Computed values

| formula | symmetry | case | theory | remark | result | expt. |
|---|---|---|---|---|---|---|
| SnPt2S2Se4 | C2, No. 5 | free-standing 2D crystal, 2L | rev-vdW-DF2 | doubtful | conduction-band effective mass 1.67 m0 | - |
| GaInAsSb | R3m, No. 160 | neutral V_In center, 28-atom supercell, elemental reference states | DFT-PBEsol | doubtful: it includes the strain energy of another functional's geometry | formation energy E_f 3.29 eV | - |
| GeSi3 | P3m1 | (11-20) surface, 3.9 Å film, hydrogen-capped | DFT-PBE | - | IP 5.51 eV | - |
| CoAuSi2(100) surface | Pmn2_1, No. 31 | film 7.0 angstroms in thickness | DFT-PBEsol | doubtful: it includes the strain energy of another functional's geometry | surface energy 1.57 J/m2 | - |
| FeSi-type cobalt monogermanide | - | - | DFT-r2SCAN | - | average volume per atom 12.0 Å^3/atom | - |
| In2AlAs3(100) surface | I-4m2, No. 119 | film 8.5 angstroms in thickness | DFT-PBE | - | mean nearest-neighbor separation 2.566 Å; vertical distance between the film's topmost and bottommost nuclei 7.004 Å; closest atom–atom distance 2.456 Å | - |
| Ca4SeO3 | Pm-3m, No. 221 | - | DFT-PBEsol | - | transverse elastic wave velocity in the polycrystal 4.071 km s⁻¹; θ_D from elastic constants 519.8 K | - |
| Li4La4Si5Ge | Cm | - | DFT-PBEsol | - | energy of mixing ΔE_mix (reference states: Li2La2Ge3 and Li2La2Si3, both in space group Cmcm) 8.163 meV per atom | - |
| orthorhombic ruthenium diboride | - | neutral B_i center, B-rich case, periodic cell with 24 atoms | LAK | doubtful: it includes the strain energy of another functional's geometry | formation energy E_f 3.27 eV | - |
| Au4In7Sb | Amm2, No. 38 | neutral V_In center (site 2 of 5), 24 atoms per supercell | DFT-PBEsol | - | DOS within ~0.4 eV of E_F 0.363 states/eV per atom | - |
| Ta2NbVN4 | Amm2, No. 38 | - | SevenNet-0 (machine-learned potential) | - | transverse elastic wave velocity in the polycrystal 3.491 km s⁻¹; θ_D from elastic constants 529.7 K | - |
| sodium manganese dioxide | P-1, No. 2 | neutral V_Na center, 32 atoms per supercell | PBEsol+U | doubtful | total magnetization of the cell 0.059 μB; maximum atom-resolved spin moment 3.752 μB | - |
| GaAlAs2 | R3m, No. 160 | neutral Ga_i center, 32-atom supercell, elemental reference states | vdW-DF-cx | doubtful: it includes the strain energy of another functional's geometry | formation energy E_f 2.59 eV | - |
| spinel MgRh2O4 | Fd-3m, No. 227 | Sb_Mg center, site fraction 1/4 | LAK | doubtful: it includes the strain energy of another functional's geometry | substitution energy 5.82 eV | - |
| Al2PAs | Pmn2_1, No. 31 | - | DFT-PBEsol | doubtful | ε_s 11.1 | - |
| Fe2PtCo | Pmmm, No. 47 | - | rSCAN | - | calculated energy gap 0.00 eV | - |
| ferrous chloride(100) surface | P4_2/mnm, No. 136 | film 8.9 angstroms in thickness | DFT (LDA) | not the ground state | net magnetic moment μ 1.33 μB/atom | - |
| Hf2Nb3WN6 | P3m1, No. 156 | - | PET-MAD-S 1.6 (machine-learned potential) | - | polycrystalline shear modulus in the Voigt-Reuss-Hill approximation 170.4 GPa; VRH Young's modulus 420.0 GPa; elastic stiffness constant C11 495.3 GPa; elastic stiffness constant C12 184.5 GPa; elastic stiffness constant C13 108.0 GPa; elastic stiffness constant C33 559.3 GPa | - |
| Re3Se4Cl | P-1, No. 2 | free-standing 2D crystal, 2L | r2SCAN+rVV10 | - | IP 6.57 eV | - |
| face-centered cubic technetium | - | - | DFT-PBE | - | a-axis lattice constant 3.868 Å; ρ 11.23 g/cm3; mean nearest-neighbor separation 2.735 Å; closest atom–atom distance 2.735 Å | Tc (hex, P63/mmc): density = 11.5 g/cm³ |
| InGa2Al3As6 | Pm | neutral As vacancy (site 3 of 6), 24-atom cell | DFT-PBEsol | doubtful | total magnetization of the cell 0.396 μB; maximum atom-resolved spin moment 0.030 μB | - |
| Pd2Ni3 | I4/mmm | - | MEAM (force field) | - | elastic stiffness constant C44 91.32 GPa | - |
| MgTiO3 | P4mm | - | DFT-PBEsol | - | average volume per atom 12.2 Å^3/atom | MgTiO3 (R-3): volume = 10.25 Å³/atom (diffraction) |
| Cd2AsPSe6 | R3, No. 146 | - | r2SCAN+D3(BJ) | - | average volume per atom 25.3 Å^3/atom | - |